HSE06@PBE gives ZnCdMg<sub>6</sub>Se<sub>8</sub> [Cmmm] a theoretical energy band gap of 1.11 eV.
HSE06@PBE predicts that ZnCa<sub>2</sub>N<sub>2</sub> [I4/mmm] (under uniaxial strain of +1.2% in the [110] direction) has a theoretical energy band gap of 1.81 eV. Measurements on unstrained ZnCa2N2 (crystalline ZnCa2N2, I4/mmm) find a band gap of 1.6 eV (powder).